MgSc2Pd3 in P4/mmm, uniaxial strain ∥ [110]: +1.2%
functional: DFT-r2SCAN
remark: without LO-TO splitting
highest zone-center phonon: 281 cm-1

Ba2LaNbO6 in C2/m
functional: LC-ωPBE
remark: without LO-TO splitting
highest zone-center phonon: 806 cm-1

cubic perovskite BaZrO3
functional: DFT-PBEsol
remark: without LO-TO splitting
highest zone-center phonon: 508 cm-1
lab value: highest zone-centre phonon = 516 cm⁻¹ (cubic perovskite, single crystal, infrared reflectivity with Kramers-Kronig analysis)

MoNb3C2N2 in P3m1
functional: SevenNet-0 (machine-learned potential)
remark: without LO-TO splitting
highest zone-center phonon: 680 cm-1

RhInBr6 in C2
functional: rVV10
remark: without LO-TO splitting
highest zone-center phonon: 241 cm-1

ordered Ba0.5Sr1.5MgAs2 in Cm, uniaxial strain ∥ [001]: +1.5%
functional: DFT-PBEsol
remark: without LO-TO splitting
highest zone-center phonon: 275 cm-1

ordered In0.8Ga0.2P0.6As0.4 in R3m
functional: DFT-r2SCAN
remark: without LO-TO splitting
highest zone-center phonon: 335 cm-1

SiH3Br in Cmc2_1, 4 GPa
functional: PBEsol+D3
remark: without LO-TO splitting
highest zone-center phonon: 2278 cm-1